Task: estimate the TASK result for Sr2La2O5 (Cmce).
Answer: theoretical electronic band gap 4.77 eV

Q: What does HSE06+D3 give for GaTe (R3m)?
A: The atomic volume is 28.7 Å³/atom.
In the lab, GaTe (C2/m) shows a volume of 29.94 Å³/atom (diffraction).